{"formula": "TiSnS3Se", "sg": "Pm", "case": "sheet, 2 layers", "xc": "r²SCAN+rVV10", "electronic DOS in a window of about ±0.2 eV centered on the Fermi energy [states/eV per atom]": 0.105}
{"formula": "(10-10) Mg2S3Sn surface", "sg": "P-3m1", "case": "9.8 Å thick film", "xc": "r²SCAN+D3(BJ)", "surface formation energy [J m⁻²]": 0.87}
{"formula": "(010) GeNi2Si surface", "sg": "P21/m", "case": "8.4 Å thick film", "xc": "LDA", "electronic DOS in a window of about ±0.2 eV centered on the Fermi energy [states/eV per atom]": 0.446}
{"formula": "lead(II) oxide", "sg": "P4/nmm", "case": "2D sheet, 4L", "xc": "rVV10", "calculated bandgap energy [eV]": 1.41, "experiment": "bulk PbO (litharge (α, tetragonal), P4/nmm): band gap = 1.9 eV"}
{"formula": "(11-20) MgO2Zn surface", "sg": "P3m1", "case": "9.9 Å thick film", "xc": "PBE", "ionization energy [eV]": 5.77}
{"formula": "1T-niobium disulfide", "case": "neutral S self-interstitial (S_i), +1% biaxial strain in the (0001) plane, 27-atom supercell", "xc": "GFN1-xTB (tight binding)", "remark": "doubtful: it relaxed to a cell whose proportions differ from the given one's by over 8%", "electronic DOS in a window of about ±0.4 eV centered on the Fermi energy [states/eV per atom]": 0.882}
{"formula": "anatase (titanium dioxide)", "case": "(100) facet, 3.8 Å thick film", "xc": "HSEsol", "calculated direct band gap [eV]": 4.668, "experiment": "bulk TiO2 (anatase, I41/amd): smallest direct gap = 3.5 eV"}
{"formula": "MoWS4", "sg": "Cm", "case": "sheet, 2 layers", "xc": "HSE06@PBE", "calculated direct band gap [eV]": 2.248, "experiment": "bulk Mo0.5W0.5S2 (alloy, 2H, P63/mmc): smallest direct gap = 1.94 eV (80 K, reflectance spectroscopy)"}
{"formula": "cadmium germanium nitride", "sg": "P3m1", "case": "Al dopant on a Ge site (Al_Ge), +1% biaxial strain in the (0001) plane (indexed on the ordered cell), 25% Al doping", "xc": "r2SCAN", "electronic DOS in a window of about ±0.4 eV centered on the Fermi energy [states/eV per atom]": 0.225}
{"formula": "Cd5HgSe3Te3", "sg": "Cm", "xc": "PBEsol", "G_VRH [GPa]": 14.30, "E_VRH [GPa]": 38.88, "Voigt-Reuss-Hill Poisson ratio ν_VRH": 0.360, "isotropic aggregate V_P [km/s]": 3.256, "transverse acoustic velocity v_T in polycrystalline form [km/s]": 1.523, "Debye characteristic temperature from elastic data [K]": 162.4}
{"formula": "Al4GaInP6", "sg": "Cm", "xc": "GFN1-xTB (tight binding)", "G_VRH [GPa]": 34.13, "E_VRH [GPa]": 88.12, "largest normal-mode wavenumber at the simulation cell's Brillouin-zone center [cm^-1]": 396.9, "alloy formation enthalpy from the Imm2 parent compounds GaAl2P3 and InAl2P3 [meV/atom]": -16.24}
{"formula": "(110) rock-salt barium oxide surface", "sg": "Fm-3m", "case": "7.9 Å thick film", "xc": "PBEsol", "electron affinity [eV]": 1.08, "experiment": "BaO (Fm-3m): electron affinity = 1.3 eV"}
{"formula": "TaNb3C4", "sg": "P-6m2", "xc": "PBEsol", "electronic DOS in a window of about ±0.4 eV centered on the Fermi energy [states/eV per atom]": 0.396}
{"formula": "FeNi", "sg": "P4mm", "xc": "r2SCAN", "electronic DOS in a window of about ±0.4 eV centered on the Fermi energy [states/eV per atom]": 0.712, "degree of spin polarisation around E_F [%]": -59.54, "maximum local spin moment [μ_B]": 2.921, "experiment": "FeNi (alloy, Fm-3m): ordered moment = 2.6 μB (for Fe, neutron diffuse scattering)"}
{"formula": "Al2Si2Sr", "sg": "P-3m1", "xc": "PET-OMAD-S (machine-learned potential)", "formation energy from the elements [eV per atom]": -0.30}
{"formula": "CoMn2NiP2", "sg": "P21/m", "case": "Fe dopant on a Mn site (Fe_Mn) (site 1 of 2), Fe doping level: 25%", "xc": "PBEsol", "electronic DOS in a window of about ±0.4 eV centered on the Fermi energy [states/eV per atom]": 0.648, "degree of spin polarisation around E_F [%]": -44.25, "total magnetic moment per cell [μ_B]": 8.907, "maximum local spin moment [μ_B]": 2.296}
{"formula": "MgSe3Te2Zn4", "sg": "Cm", "case": "neutral antisite Zn on the Te sublattice (Zn_Te) (next to 4 Zn), 30 atoms per supercell", "xc": "r2SCAN", "average outward breathing displacement of the defect's nearest neighbours [Å]": -0.168, "maximum displacement of a host atom from its unrelaxed position [Å]": 0.819}
{"formula": "PdNi4", "sg": "C2/m", "case": "(100) surface, 3.6 Å film", "xc": "PBEsol", "avg. NN distance r_NN [Å]": 2.398, "slab thickness d between the centres of the outermost atoms [Å]": 2.557, "shortest interatomic contact [Å]": 2.367}
{"formula": "CdHg3Pb2S3Se3", "sg": "P31m", "xc": "LDA", "formation energy from the elements [eV per atom]": -0.31}
{"formula": "AlGaSb2", "sg": "Cm", "xc": "PBEsol", "orientationally averaged effective hole mass (harmonic average) [m_e]": 0.097}
{"formula": "Ge3Si", "sg": "P-1", "case": "neutral Ge monovacancy (V_Ge) (next to 2 Ge and 2 Si), 32 atoms per supercell", "xc": "rev-vdW-DF2", "calculated ε(lowest unoccupied) − ε(highest occupied) [eV]": 0.000}
{"formula": "beta-Si3N4", "sg": "P63/m", "case": "neutral N vacancy (site 2 of 2), 28-atom cell, Si-rich", "xc": "PW91", "remark": "doubtful: it includes the strain energy of another functional's geometry", "formation energy [eV]": 3.63}
{"formula": "ScInN2", "sg": "P4/mmm", "xc": "PET-OMAD-S+D3(BJ) (machine-learned potential)", "G_VRH [GPa]": 127.2, "E_VRH [GPa]": 314.7, "C11 [GPa]": 398.9, "C12 [GPa]": 88.44, "C13 [GPa]": 123.2, "C33 [GPa]": 329.8}
{"formula": "rutile-type silica", "case": "neutral H interstitial (H_i), supercell of 24 atoms, under silicon-rich conditions", "xc": "MACE-MPA-0 (machine-learned potential)", "formation energy [eV]": 1.72}